DFT results

D022 hafnium trialuminide (#139) by LAK -> calculated band gap 0.0 eV
Al4As3Sb (#160) by r2SCANh -> calculated band gap 1.5 eV
BaLi4N2 (#141), (110) plane strained biaxially by +0.5% by PBE+D3(BJ) -> calculated band gap 0.8 eV
Ni4CoSi10 (#139), (001) plane strained biaxially by -1% by LDA -> calculated band gap 0.0 eV
Ge3Si2 (#160), (0001) plane strained biaxially by -0.8% by GFN1-xTB (tight binding) -> calculated band gap 0.2 eV; vs measured: Si0.4Ge0.6 (alloy, amorphous): optical gap = 1.53 eV (film, hydrogenated (about 10 at.% H), E04 gap (absorption 10^4 cm-1), photothermal deflection spectroscopy)
W2CoPtP2 (Pmn21), -1% biaxial strain in the (001) plane by vdW-DF -> calculated band gap 0.0 eV
zirconium ditelluride (ZrTe2) (#205) by PBE+D3(BJ) -> calculated band gap 0.0 eV
Ge2SiN4 (#6) by GLLB-SC -> calculated band gap 5.0 eV
scandium tantalate (ScTaO4) (#115) by HSEsol -> calculated band gap 4.0 eV
GeSiO4 (C2), +1.5% biaxial strain in the (001) plane, other dimensions held by HSE06@PBE -> calculated band gap 5.7 eV
Sn4S5Se3 (#6), Pm ordered phase, 54% dissimilar pairs by HSEsol -> calculated band gap 1.3 eV; vs measured: SnS1.25Se0.75 (alloy, P-3m1): optical gap = 1.71 eV (300 K, piezoreflectance)
In7P5As2 (#160), +1.2% uniaxial deformation along [0001] by PBEsol -> calculated band gap 0.0 eV
GaInP2 (#156), (0001)-plane biaxial strain: +1.6%, cell clamped out of plane by AM05 -> calculated band gap 0.4 eV; vs measured: unstrained Ga0.5In0.5P (alloy, F-43m): band gap = 1.98 eV
AuAlF4 (Cmmm), on the lattice of AgAlF4 by HSE06@PBE -> calculated band gap 1.9 eV
GeSi3O8 (C2/m), +2% biaxial strain in the (100) plane, other dimensions held by PBEsol -> calculated band gap 3.3 eV
Sn4SeTe3 (#123), (001) plane strained biaxially by -4.5% by HSE06 (remark: doubtful: the step to a band edge, which was taken from another method's bands, may not hold here) -> calculated band gap 0.0 eV